First-principles data

When FeHfP₆ in C2/m, monoclinic is calculated with DFT-HSE06, the theoretical band gap is 0.00 eV. When LaVO4 in I41/a is calculated with G0W0 with spin-orbit coupling, the theoretical band gap is 5.12 eV. Experiment gives LaVO4 (monoclinic monazite, P21/c) a band gap of 3.5 eV (powder). We ran DFT-HSE06 on ClO₅YZr₂ in P2₁/c, monoclinic and found that its theoretical band gap is 5.20 eV. When Cs₂Cu₂GeO₆Ti in P2/c, monoclinic is calculated with an optimally tuned hybrid with spin-orbit coupling, the theoretical band gap is 3.54 eV. When LiSi₃Sr₂ in Fddd, orthorhombic is calculated with DFT-HSE06, the theoretical band gap is 0.00 eV. We ran DFT-r2SCAN on Cu₂O₁₁Te₂W₄ in Cmcm, orthorhombic and found that its theoretical band gap is 0.00 eV. We ran HSE06+D3 on Bi₂OSe₂ in P4/nmm, tetragonal and found that its theoretical band gap is 1.02 eV. When K2NiF4-type Ca2SiO4 in I4/mmm is calculated with DFT-HSE06, the theoretical band gap is 6.12 eV. We ran DFT-HSE06 on CdMgO₁₂Pb₂Te₂ in P3̄, trigonal and found that its theoretical band gap is 2.61 eV. We ran DFT-HSE06 on CaGeMgO₇SiSr in P2₁, monoclinic and found that its theoretical band gap is 5.80 eV. We ran DFT-HSE06 on Tm2YSiO5N in Cmc21 (remark: 4f levels left out) and found that its theoretical band gap is 5.70 eV. We ran DFT-HSE06 on GeSi₈ in P2₁/m, monoclinic and found that its theoretical band gap is 1.21 eV. When Ac₃CsSb₂Te₂ in R3̄m, rhombohedral is calculated with r2SCAN+rVV10, the theoretical band gap is 0.75 eV. When C₆CdTe₄TlZr₁₂ in P6̄, hexagonal is calculated with DFT-r2SCAN, the theoretical band gap is 0.00 eV. When BaHfAs2 in R-3m is calculated with DFT-HSE06, the theoretical band gap is 0.00 eV. When F₆O₂PV in P1, triclinic is calculated with DFT-HSE06, the theoretical band gap is 5.15 eV.